crystal & symmetry & case & theory & remark & result & observed \\
\hline
AlInGa2O6 & P-3m1 & +1% biaxial strain in the (0001) plane & PBEsol+D3 & - & me* 0.23 m0 & - \\
ordered Hf0.25Zr0.75O2 & Pm & biaxially strained by -2.4% in the (001) plane & PBEsol & - & a 5.249 Å; b 3.329 Å; length of lattice vector c 7.800 Å; volumetric mass density 7.069 g/cc; mean nearest-neighbour (NN) spacing 2.091 Å; shortest Zr–neighbor distance in the first coordination shell 2.054 Å & - \\
cubic germanium monotelluride & - & - & rev-vdW-DF2 & - & E_form -0.10 eV/atom & GeTe (R3m): formation enthalpy -49.5 kJ/mol (powder, 298 K) \\
ordered YScAl0.5In0.5N3 & P2/m & biaxially strained by -3% in the (001) plane & PBEsol & doubtful & me* 0.34 m0 & - \\
rock-salt CsH & Fm-3m & - & LDA & - & me* 0.41 m0 & - \\
K2NiF4-type Ba2RuO4 & I4/mmm & - & PBEsol & - & density of states N(E) averaged over approximately EF ± 0.2 eV 0.568 states/eV per atom & - \\
YHf2Zr & Pmm2 & - & r2SCAN & - & atomic volume 24.6 Å^3/atom & - \\
copper indium selenophosphate & - & 2D form & PBEsol & - & me* 0.16 m0 & - \\
LaBi2O4Cl & P4/mmm & - & PBE & - & theoretical lowest direct band-gap energy E_dir 1.618 eV & LaBi2O4Cl (P21/c): band gap 2.79 eV (powder, optical absorption edge) \\
WNb3 & R-3m & - & PBE & - & atomic volume 17.4 Å^3/atom & - \\
GaSe & - & sheet & r2SCAN & without LO-TO splitting & maximum zone-center phonon frequency (no LO-TO splitting) 308 cm^-1 & - \\
Cu3CSe & Pmmm & - & PBE & - & a 2.791 Å; b 3.845 Å; length of lattice vector c 6.531 Å; volumetric mass density 6.673 g/cc; mean nearest-neighbour (NN) spacing 2.103 Å & - \\
GaAl3N4 & Cm & -0.5% biaxial strain in the (001) plane & PBEsol & - & me* 0.28 m0 & - \\
Fe6CoNi & P4/mmm & - & PET-OMat-S (machine-learned potential) & without LO-TO splitting & maximum zone-center phonon frequency (no LO-TO splitting) 297 cm^-1 & - \\
MnZnO2 & P3m1 & biaxially strained by -3% in the (0001) plane & PBEsol & - & atomic volume 12.1 Å^3/atom & - \\
Co5Pd & Amm2 & biaxially strained by -1.5% in the (001) plane & MEAM (force field) & - & atomic volume 11.7 Å^3/atom & - \\
CoPdGe & P-62m & - & SevenNet-l3i5 (machine-learned potential) & - & incompressibility 165 GPa & - \\
lithium metaaluminate & I4/mmm & at a pressure of 8 GPa & HSE06 & - & theoretical lowest direct band-gap energy E_dir 4.712 eV & - \\
2H-carborundum & P63mc & -0.5% axial strain in the [0001] direction & PBE & - & theoretical energy gap 2.34 eV & unstrained SiC (2H, P63mc): band gap 3.2 eV \\
Bi2SbCl & R-3m & - & PET-OMat-S (machine-learned potential) & - & atomic volume 29.5 Å^3/atom & - \\
LiAuSb & P-43m & - & r2SCAN & - & volumetric mass density 8.127 g/cc; mean nearest-neighbour (NN) spacing 2.777 Å; a 6.433 Å & - \\
ordered Hf0.5Zr0.5N & P4/nmm & - & PBE & - & density of states N(E) averaged over approximately EF ± 0.2 eV 0.313 states/eV per atom & - \\
ScCdInO4 & R3m & - & r2SCAN & - & atomic volume 13.7 Å^3/atom & - \\
TiNiSi4 & R-3m & ε = -4.5% along [1-100], all other strain components zero & SevenNet-0 (machine-learned potential) & - & strain-induced change in total energy 18.43 meV per atom; stress along the uniaxial loading direction (positive for tension) -8.976 GPa & - \\
CuPt-ordered Ga0.5Al0.5As & R3m & -2.25% axial strain in the [0001] direction & LDA & - & a 4.005 Å; length of lattice vector c 19.07 Å; volumetric mass density 4.636 g/cc; mean nearest-neighbour (NN) spacing 2.415 Å; shortest Ga–neighbor distance in the first coordination shell 2.417 Å; maximum first-shell Ga–neighbour separation r_max 2.439 Å & - \\
Ge3SSeTe & Imm2 & - & PET-OMat-S (machine-learned potential) & - & lowest zone-centre optic mode frequency (negative when imaginary) -99.81 cm^-1 & - \\
Ti6AgAu & P4/mmm & 33% unlike-species pairs, P4/mmm ordering & PET-OMat-S (machine-learned potential) & - & atomic volume 17.0 Å^3/atom & - \\
8H-ZnS & P63mc & +4.5% uniaxial strain along [0001], other dimensions held & PBE & without LO-TO splitting & maximum zone-center phonon frequency (no LO-TO splitting) 302 cm^-1 & unstrained ZnS (F-43m): highest zone-centre phonon 278 cm⁻¹ (at 16 K, by Raman scattering) \\
manganese germanium nitride & P3m1 & biaxially strained by +1% in the (0001) plane & PBE & not the ground state; doubtful & density of states N(E) averaged over approximately EF ± 0.2 eV 0.617 states/eV per atom; spin polarization ratio near the Fermi energy -5.43 %; strain-induced change in total energy 0.663 meV per atom & - \\
Sn2GeSi5 & Cmm2 & - & HSE06 & - & theoretical lowest direct band-gap energy E_dir 0.713 eV & - \\
RbPbI2Br & Pmmm & at a pressure of 4 GPa & PBE+D3(BJ) & - & orientationally averaged effective hole mass (harmonic average) 0.267 m0 & - \\
indium(II) telluride & P63/mmc & +1.5% axial strain in the [11-20] direction & r²SCAN+rVV10 & without LO-TO splitting & maximum zone-center phonon frequency (no LO-TO splitting) 205 cm^-1 & - \\